r2SCAN+rVV10 predicts that AlSiTe (space group C2/m) has a unit cell dimension a of 6.914 Å, a b lattice parameter of 3.997 Å, a c-axis lattice parameter of 12.00 Å, a density of 3.728 g/cm3, an average nearest-neighbour interatomic distance of 2.498 Å and a mean bond length at the Te site for 3-fold coordination of 2.644 Å.
r2SCAN meta-GGA gives Al<sub>2</sub>TeSe<sub>4</sub> (space group I4/m, No. 87) (at 1.5 GPa) a unit cell dimension a of 7.479 Å, a c-axis lattice parameter of 6.322 Å, a density of 4.672 g/cm3, an average nearest-neighbour interatomic distance of 2.463 Å, a shortest Te–neighbor distance in the first coordination shell of 2.826 Å and a longest center-to-vertex distance in the Te coordination polyhedron of 2.826 Å.
r2SCAN meta-GGA predicts that Al<sub>7</sub>P<sub>2</sub>As<sub>3</sub>Sb<sub>2</sub> (space group R3m, No. 160) has a unit cell dimension a of 4.071 Å, a c-axis lattice parameter of 70.04 Å, a density of 3.563 g/cm3, an average nearest-neighbour interatomic distance of 2.460 Å, a shortest P–neighbor distance in the first coordination shell of 2.373 Å and a longest center-to-vertex distance in the P coordination polyhedron of 2.454 Å.
r2SCAN meta-GGA gives AlB<sub>4</sub>N<sub>5</sub> (space group R3m, No. 160) a unit cell dimension a of 2.672 Å, a c-axis lattice parameter of 32.86 Å, a density of 3.440 g/cm3, an average nearest-neighbour interatomic distance of 1.569 Å, a shortest B–neighbor distance in the first coordination shell of 1.527 Å and a longest center-to-vertex distance in the B coordination polyhedron of 1.632 Å.
r2SCAN meta-GGA gives B<sub>2</sub>PAs (space group P-4m2, No. 115) a unit cell dimension a of 3.292 Å, a c-axis lattice parameter of 4.662 Å, a density of 4.190 g/cm3, an average nearest-neighbour interatomic distance of 2.000 Å, a shortest As–neighbor distance in the first coordination shell of 2.052 Å and a longest center-to-vertex distance in the As coordination polyhedron of 2.052 Å.
HSE06+D3 predicts that ScInS3 (space group P21/m) (+0.75% uniaxial strain along [010]) has a unit cell dimension a of 6.464 Å, a b lattice parameter of 3.876 Å, a c-axis lattice parameter of 10.02 Å, a density of 3.428 g/cm3, an average nearest-neighbour interatomic distance of 2.461 Å and a shortest In–neighbor distance in the first coordination shell of 2.382 Å.
As measured, unstrained SnPt3 (ordered Cu3Au type, Pm-3m) has a = 3.993 Å. r2SCAN meta-GGA predicts that Cu3Au-type SnPt<sub>3</sub> (biaxial ε<sub>∥</sub> = +0.5%, (111) plane) has a unit cell dimension a of 4.032 Å, a density of 17.84 g/cm3, an average nearest-neighbour interatomic distance of 2.841 Å, a shortest Pt–neighbor distance in the first coordination shell of 2.841 Å, a longest center-to-vertex distance in the Pt coordination polyhedron of 2.860 Å and a strain perpendicular to the (111) plane of -0.510 %.
r2SCAN meta-GGA predicts that inverse Heusler Mn2RuSn (space group F-43m) (-0.5% biaxial strain in the (111) plane) has a unit cell dimension a of 6.296 Å, a density of 8.776 g/cm3, an average nearest-neighbour interatomic distance of 2.720 Å, a shortest Sn–neighbor distance in the first coordination shell of 2.723 Å, a longest center-to-vertex distance in the Sn coordination polyhedron of 2.736 Å and a strain perpendicular to the (111) plane of 0.285 %.
When Mg2PN3 (Cmc21) is measured, a = 9.759, b = 5.635, c = 4.743 Å (diffraction, on the paper's own axes). r2SCAN meta-GGA gives Mg2PN3 (space group Cmc21) a unit cell dimension a of 9.712 Å, a b lattice parameter of 5.645 Å, a c-axis lattice parameter of 4.692 Å, a density of 3.140 g/cm3, an average nearest-neighbour interatomic distance of 1.777 Å and a mean bond length at the Mg site for 4-fold coordination of 2.098 Å.
r2SCAN meta-GGA gives CaSn2Te3 (space group P-3m1) a unit cell dimension a of 4.520 Å, a c-axis lattice parameter of 11.13 Å, a density of 5.566 g/cm3 and an average nearest-neighbour interatomic distance of 3.196 Å.
r2SCAN meta-GGA predicts that HfTiNbPd (space group P4mm) has a unit cell dimension a of 3.269 Å, a c-axis lattice parameter of 6.603 Å, a density of 10.02 g/cm3 and an average nearest-neighbour interatomic distance of 2.810 Å.
When CuInSe2 (I-42d) is measured, a = 5.785, c = 11.56 Å (chalcopyrite, 298 K) and the density is 5.75 g/cm³. r2SCAN meta-GGA gives chalcopyrite copper indium diselenide a unit cell dimension a of 5.805 Å, a c-axis lattice parameter of 11.67 Å, a density of 5.679 g/cm3, an average nearest-neighbour interatomic distance of 2.473 Å and a mean bond length at the In site for 4-fold coordination of 2.621 Å.
DFT (PBEsol) predicts that ordered GaP<sub>0.5</sub>Sb<sub>0.5</sub> (space group C2/m, No. 12) has a unit cell dimension a of 6.388 Å, a b lattice parameter of 3.657 Å, a c-axis lattice parameter of 7.053 Å, a density of 6.158 g/cm3, an average nearest-neighbour interatomic distance of 2.619 Å and a conventional-cell β of 107.0 °.
r2SCAN meta-GGA gives V<sub>2</sub>Nb<sub>4</sub>C<sub>3</sub> (space group P31m, No. 157) a unit cell dimension a of 5.293 Å, a c-axis lattice parameter of 4.846 Å, a density of 7.197 g/cm3 and an average nearest-neighbour interatomic distance of 2.105 Å.
When BaTiO3 (Amm2) is measured, a = 3.99, b = 5.669, c = 5.682 Å (diffraction, on the paper's own axes). When BaTiO3 (perovskite, P4mm) is measured, the density is 6.02 g/cm³. r2SCAN meta-GGA gives orthorhombic perovskite BTO a unit cell dimension a of 3.963 Å, a b lattice parameter of 5.716 Å, a c-axis lattice parameter of 5.748 Å, a density of 5.947 g/cm3, an average nearest-neighbour interatomic distance of 2.064 Å and a shortest Ba–neighbor distance in the first coordination shell of 2.770 Å.
In the lab, PdSn (Pnma) shows a = 6.13 Å (oP8, on the paper's own axes). r2SCAN meta-GGA gives PdSn (space group Pnma) a unit cell dimension a of 6.145 Å, a b lattice parameter of 3.907 Å, a c-axis lattice parameter of 6.482 Å, a density of 9.610 g/cm3, an average nearest-neighbour interatomic distance of 2.664 Å and a mean bond length at the Pd site for 10-fold coordination of 2.908 Å.
r2SCAN meta-GGA predicts that AlZn<sub>2</sub>CuS<sub>4</sub> (space group I-42m, No. 121) has a unit cell dimension a of 5.342 Å, a c-axis lattice parameter of 10.63 Å, a density of 3.826 g/cm3, an average nearest-neighbour interatomic distance of 2.287 Å and a mean bond length at the Zn site for 4-fold coordination of 2.332 Å.
HSE06+D3 predicts that ordered InTe<sub>0.5</sub>Se<sub>0.5</sub> (space group P-6m2, No. 187) has a unit cell dimension a of 4.178 Å, a c-axis lattice parameter of 17.53 Å, a density of 5.466 g/cm3 and an average nearest-neighbour interatomic distance of 2.736 Å.
r2SCAN meta-GGA predicts that Zn<sub>4</sub>CdSeTe<sub>4</sub> (space group Imm2, No. 44) has a unit cell dimension a of 4.328 Å, a b lattice parameter of 21.54 Å, a c-axis lattice parameter of 6.128 Å, a density of 5.601 g/cm3 and an average nearest-neighbour interatomic distance of 2.592 Å.
r2SCAN meta-GGA gives AlInPAs (space group R3m, No. 160) (biaxial ε<sub>∥</sub> = +1%, (0001) plane) a unit cell dimension a of 4.137 Å, a c-axis lattice parameter of 19.91 Å, a density of 4.181 g/cm3, an average nearest-neighbour interatomic distance of 2.441 Å, a shortest In–neighbor distance in the first coordination shell of 2.546 Å and a longest center-to-vertex distance in the In coordination polyhedron of 2.644 Å.
r2SCAN meta-GGA gives MgZnO2 (space group R-3m) a unit cell dimension a of 3.001 Å, a c-axis lattice parameter of 14.63 Å, a density of 5.315 g/cm3, an average nearest-neighbour interatomic distance of 2.107 Å, a shortest Zn–neighbor distance in the first coordination shell of 2.141 Å and a longest center-to-vertex distance in the Zn coordination polyhedron of 2.141 Å.
HSE06 hybrid DFT predicts that NaLiTa2S4 (space group P-3m1) (-1% biaxial strain in the (0001) plane) has a unit cell dimension a of 3.319 Å, a c-axis lattice parameter of 13.63 Å, a density of 6.639 g/cm3, an average nearest-neighbour interatomic distance of 2.522 Å, a shortest Na–neighbor distance in the first coordination shell of 2.785 Å and a longest center-to-vertex distance in the Na coordination polyhedron of 2.785 Å.
r2SCAN meta-GGA gives ordered Si<sub>0.5</sub>Ge<sub>0.5</sub> (space group Imm2, No. 44) (biaxial ε<sub>∥</sub> = -2.4%, (001) plane) a unit cell dimension a of 3.824 Å, a b lattice parameter of 6.615 Å, a c-axis lattice parameter of 6.898 Å, a density of 3.833 g/cm3, an average nearest-neighbour interatomic distance of 2.349 Å and a shortest Ge–neighbor distance in the first coordination shell of 2.355 Å.
r2SCAN meta-GGA predicts that ordered Sn<sub>0.5</sub>Si<sub>0.5</sub>O<sub>2</sub> (space group I-4, No. 82) (at 2.5 GPa) has a unit cell dimension a of 4.975 Å, a density of 3.660 g/cm3, an average nearest-neighbour interatomic distance of 1.675 Å, a shortest Si–neighbor distance in the first coordination shell of 1.623 Å, a longest center-to-vertex distance in the Si coordination polyhedron of 1.623 Å and a (V − V<sub>0</sub>)/V<sub>0</sub> of -10.83 %.